{"compound": "triclinic C16H18Br2N2NiO2S4", "space_group": "P-1, #2", "method": "r2SCAN+rVV10", "atomic volume [Å3/atom]": 11.8, "experiment": "volume = 12.59 Å³/atom (293 K, diffraction)"}